DFT results

With PET-MAD-S 1.6 (machine-learned potential), we obtain for vacancy-ordered double perovskite Cs2SnCl6 [Fm-3m, cubic] (remark: without LO-TO splitting) an ω_max(Γ) of 293 cm^-1. Experimentally, it has a highest zone-centre phonon of 308 cm⁻¹ (vacancy-ordered double perovskite, powder, Raman spectroscopy).

With MACE-MPA-0 (machine-learned potential), we obtain for Mo3 N4 Zr1 [P2/m, monoclinic] an atomic volume of 10.7 Å³/atom.

With DFT (PBEsol), we obtain for cubic BaPbO3 [Pm-3m, cubic] an enthalpy of formation of -1.77 eV atom⁻¹.

Calculations on S8 Sn3 Ti1 [R-3m, rhombohedral] with DFT (PBEsol) (remark: doubtful: it includes the strain energy of another functional's geometry) yield an enthalpy of formation of -0.61 eV atom⁻¹.